Simulation summary

IrCoSi2 [P4/mmm] was studied in DFT (PBE), where its C13 equals 209.3 GPa, its C33 equals 293.5 GPa, its C44 equals 80.97 GPa and its Poisson's ratio from the Hill-averaged bulk and shear moduli equals 0.402.
Measurements on ZrTiCN (alloy, Fm-3m) find a Poisson's ratio of 0.21 (sound velocity). ZrTiCN [P4/mmm] was studied in DFT (PBEsol), where its C13 equals 112.1 GPa, its C33 equals 509.7 GPa, its C44 equals 161.0 GPa, its Poisson's ratio from the Hill-averaged bulk and shear moduli equals 0.215, its aggregate compressional wave velocity V_P equals 9.048 km s⁻¹ and its transverse acoustic velocity v_T in polycrystalline form equals 5.452 km s⁻¹.
TaTiC2 [P4/mmm] was studied in DFT (PBE), where its C13 equals 124.0 GPa, its C33 equals 629.1 GPa, its C44 equals 187.5 GPa, its Poisson's ratio from the Hill-averaged bulk and shear moduli equals 0.207, its aggregate compressional wave velocity V_P equals 7.684 km s⁻¹ and its transverse acoustic velocity v_T in polycrystalline form equals 4.672 km s⁻¹.
TaN [P6_3mc] was studied in DFT (PBE), where its C13 equals 205.4 GPa, its C33 equals 518.8 GPa, its C44 equals 52.22 GPa, its Poisson's ratio from the Hill-averaged bulk and shear moduli equals 0.370, its aggregate compressional wave velocity V_P equals 5.272 km s⁻¹ and its transverse acoustic velocity v_T in polycrystalline form equals 2.391 km s⁻¹.
Cd2BeS2Se [P3m1] was studied in DFT (PBE), where its C13 equals 40.39 GPa, its C33 equals 125.2 GPa and its C44 equals 17.78 GPa.
Within WC, Al3P2As [P3m1] is found to have a C13 of 44.24 GPa, a C33 of 158.0 GPa and a C44 of 38.28 GPa.
Measurements on Ti (P63/mmc) find a C13 of 69 GPa (hcp alpha, single crystal, ultrasonic), a C33 of 180.7 GPa (single crystal, 300 K), a C44 of 46.7 GPa (single crystal, 300 K), a Poisson's ratio of 0.33 (hcp), a longitudinal speed of sound of 6.07 km/s (polycrystal, 295 K) and a transverse speed of sound of 3.1 km/s (iodide titanium crystal bar). Within DFT (PBE), α-Ti [P63/mmc] is found to have a C13 of 79.26 GPa, a C33 of 193.2 GPa, a C44 of 40.78 GPa, a Poisson's ratio from the Hill-averaged bulk and shear moduli of 0.359, an aggregate compressional wave velocity V_P of 5.949 km s⁻¹ and a transverse acoustic velocity v_T in polycrystalline form of 2.790 km s⁻¹.
Within PBE+D3(BJ), InGa3Se4 [P3m1] is found to have a C13 of 11.70 GPa, a C33 of 36.53 GPa, a C44 of 10.16 GPa and a Poisson's ratio from the Hill-averaged bulk and shear moduli of 0.251.